Calculations on hexagonal Al3Mn2Th (P6/mmm, hexagonal) with DFT (PBE) yield a largest atomic magnetic moment of 2.66 Bohr magnetons, a saturation magnetisation μ_0M_s of 0.00 T, an absolute spin polarisation at the Fermi level of 0.0 % and an energy gain of the FM state over the most stable alternative spin configuration of -1 meV per magnetic atom.
With r2SCAN+D4, we obtain for Hg3Ta2Se4 (R-3m) a largest atomic magnetic moment of 0.36 Bohr magnetons, a saturation magnetisation μ_0M_s of 0.00 T and an energy gain of the FM state over the most stable alternative spin configuration of -16 meV per magnetic atom.
Calculations on tetragonal CuSc2H (I-4m2, tetragonal) with r2SCAN meta-GGA yield a largest atomic magnetic moment of 0.07 Bohr magnetons, a saturation magnetisation μ_0M_s of 0.08 T, an absolute spin polarisation at the Fermi level of 18 % and an energy gain of the FM state over the most stable alternative spin configuration of 6 meV per magnetic atom.
Measurements on BaMn2As2 (I4/mmm) find an ordered moment of 3.88 μB (tetragonal ThCr2Si2-type, for Mn, 10 K, neutron powder diffraction). With r2SCAN meta-GGA, we obtain for tetragonal BaMn2As2 (barium manganese arsenide) (I4/mmm, tetragonal) a largest atomic magnetic moment of 3.94 Bohr magnetons, a saturation magnetisation μ_0M_s of 0.00 T and an energy gain of the FM state over the most stable alternative spin configuration of -441 meV per magnetic atom.